{"formula": "CdICl", "sg": "P21/m", "xc": "r2SCAN+rVV10", "volume [Å³ per atom]": 32}
{"formula": "RuSi0.733Zr0.267", "sg": "No. 221", "case": "randomly mixed alloy", "xc": "r2SCAN meta-GGA", "volume [Å³ per atom]": 14}
{"formula": "HfSe", "sg": "No. 187", "xc": "r2SCAN meta-GGA", "volume [Å³ per atom]": 19}
{"formula": "Cu1.5Ag1.5PSe4", "sg": "Pmn21", "case": "random alloy", "xc": "r2SCAN meta-GGA", "volume [Å³ per atom]": 22}
{"formula": "Ca0.25Sr0.75SiO3", "sg": "No. 2", "case": "randomly mixed alloy", "xc": "r2SCAN meta-GGA", "volume [Å³ per atom]": 14}
{"formula": "Ni3PtSe8", "sg": "No. 166", "xc": "r2SCAN+rVV10", "volume [Å³ per atom]": 20}
{"formula": "SnO (stannous oxide)", "sg": "No. 64", "xc": "r2SCAN+rVV10", "volume [Å³ per atom]": 18, "expt.": "SnO (P4/nmm): volume 17.48 Å³/atom (diffraction)"}
{"formula": "Sr0.5Ba0.5Gd2O4", "sg": "No. 62", "case": "randomly mixed alloy", "xc": "r2SCAN meta-GGA", "volume [Å³ per atom]": 16}